First-principles data

According to DFT (PBE), GeSc2Se2Te2 (space group I-4m2) (+2% biaxial strain in the (001) plane) has an effective mass of electrons of 0.52 m₀.
According to DFT (PBEsol), AlIn$_4$P$_5$ (space group R3m, #160) (+2% strain applied along the [0001] axis) has a lattice constant a of 4.080 Å, a cell parameter along the c axis of 51.23 Å, a theoretical density of 4.324 g/cm3, an average distance from each atom to its closest neighbor of 2.495 Å, a distance from phosphorus to the closest atom in its first coordination shell of 2.382 Å and a first-shell P bond distance (max.) of 2.583 Å.
According to rSCAN, rhombohedral GeSe (remark: doubtful: it relaxed to a cell whose proportions differ from the given one's by over 8%) has a volume of 23.5 Å³/atom. Experiment gives GeSe (Pnma) a volume of 22.57 Å³/atom (diffraction).
According to SCAN, MoTiHf$_2$Si$_4$ (space group Pmmm, #47) has a calculated energy band gap of 0.00 eV.